Simulation summary

Within hybrid DFT (HSE06), monoclinic ordered Cd0.6Zn0.2Hg0.2Se0.8Te0.2 (No. 8) is found to have a theoretical band gap of 1.16 eV. trigonal HfZr2S2Se4 (No. 156) (biaxial ε∥ = -1.5%, (0001) plane) was studied in PBE0, where its theoretical band gap equals 1.37 eV. tetragonal ordered CdSe0.125Te0.875 (No. 115) was studied in DFT (r2SCAN), where its theoretical band gap equals 1.08 eV. tetragonal YCo2Ag (No. 123) was studied in hybrid DFT (HSE06), where its theoretical band gap equals 0.00 eV. tetragonal Ti4RhPd (No. 123) (biaxial ε∥ = -2%, (001) plane) was studied in AM05, where its theoretical band gap equals 0.00 eV. tetragonal ordered Cd0.5Hg0.5C2N2S2 (No. 82) was studied in DD-RSH-CAM, where its theoretical band gap equals 5.00 eV. Experiment gives it a band gap of 3.27 eV. Within HSEsol, trigonal Rh2In2Sn (No. 164) (biaxial ε∥ = +3%, (0001) plane) is found to have a theoretical band gap of 0.00 eV. SrPb4Se5 (Immm) was studied in hybrid DFT (HSE06), where its theoretical band gap equals 1.39 eV. Within DFT (PBEsol), monoclinic RaSe2 (No. 15) is found to have a theoretical band gap of 0.62 eV. Within DFT (r2SCAN), tetragonal BaHf2As2 (No. 139) is found to have a theoretical band gap of 0.00 eV. tetragonal ZnPtAl5 (No. 123) was studied in HISS, where its theoretical band gap equals 0.00 eV. trigonal H2As2ZrO6 (No. 164) was studied in r2SCANh, where its theoretical band gap equals 5.78 eV. Within HSE03, trigonal In3Bi2 (No. 164) is found to have a theoretical band gap of 0.00 eV. ZrSn2S3Se3 (P3m1) was studied in LDA (VWN) (remark: doubtful: the gap is so narrow that the bands may be crossed or inverted), where its theoretical band gap equals 0.10 eV. tetragonal ordered GaAs0.5Sb0.5 (No. 115) (biaxial ε∥ = +1.5%, (001) plane) was studied in B1WC, where its theoretical band gap equals 0.59 eV. Experiment gives unstrained GaAs0.5Sb0.5 (alloy, F-43m) a band gap of 0.81 eV. Within optB88-vdW, In3Ga2AsSb4 (Imm2) is found to have a theoretical band gap of 0.00 eV. Within hybrid DFT (HSE06), tetragonal BeCdHg2Te4 (No. 111) is found to have a theoretical band gap of 1.17 eV. Within DFT (r2SCAN), monoclinic Sc2SnSiO7 (No. 8) (cell parameters taken from Sc2SnGeO7) is found to have a theoretical band gap of 4.47 eV. Within hybrid DFT (HSE06), tetragonal SrCaGaSbO6 (No. 82) is found to have a theoretical band gap of 3.67 eV. tetragonal ordered Ge0.5Si0.5O2 (No. 109) was studied in PBE0, where its theoretical band gap equals 6.01 eV. Within hybrid DFT (HSE06), tetragonal FeCuS (No. 129) is found to have a theoretical band gap of 0.00 eV. Bi2GeO5 (Cmc21) was studied in vdW-DF-cx, where its theoretical band gap equals 2.48 eV. As measured, Bi2GeO5 (orthorhombic, Cmc21) has an optical gap of 3.35 eV (powder, nanostructure, from absorption edge near 370 nm, nanosheet microflowers, UV-vis diffuse reflectance). Within PBEsol+SOC, CsCl-type CoSi (Pm-3m) (-0.5% uniaxial strain along [001]) is found to have a theoretical band gap of 0.00 eV. Within hybrid DFT (HSE06), tetragonal Nb3V3C5N (No. 123) is found to have a theoretical band gap of 0.00 eV.